Simulation summary

SrCo$_{2}$N$_{2}$ in No. 140 was studied in r2SCAN+rVV10, where its calculated band gap equals 0.00 eV.

Mn2Si2Y(100) in #139 (7.7 Å film) was studied in PBEsol+DMFT, where its calculated band gap equals 0.00 eV.

A two-dimensional crystal of lanthanum iodide in No. 63 (number of layers: 3) was studied in DFT-LDA, where its calculated band gap equals 1.84 eV. In the lab, bulk LaI3 (Cmcm) shows a band gap of 3.3 eV.

Within r2SCAN meta-GGA, the (10-10) surface of Rh2NiZn3 in P-3m1 (3.6 Å film) is found to have a calculated band gap of 0.00 eV.

Within DFT (PBEsol), an Y$_{3}$ScAg$_{2}$(101) slab in No. 123 (6.8 Å thin film) is found to have a calculated band gap of 0.00 eV.

Within r2SCAN meta-GGA, ordered MgS$_{0.8}$Se$_{0.2}$ in No. 139 is found to have a calculated band gap of 3.22 eV.

Sc$_{2}$ZnAl$_{3}$ in No. 166 was studied in LDA (VWN), where its calculated band gap equals 0.00 eV.

Within r2SCAN+D3(BJ), a sheet of HfTiS2Se2 in P2/m (2 layers) is found to have a calculated band gap of 0.15 eV.

Within DFT (PBEsol), a VMo$_{3}$(110) slab in No. 225 (4.4 Å thin film) is found to have a calculated band gap of 0.00 eV.

Within DFT (PBEsol), Hf2TiVN4 in R-3m is found to have a calculated band gap of 0.00 eV.

a CaHfIr(100) slab in No. 129 (6.7 Å thin film) was studied in DFT (PBEsol), where its calculated band gap equals 0.00 eV.

Within HSE06 hybrid DFT, V3Rh2 in I4/mmm is found to have a calculated band gap of 0.00 eV.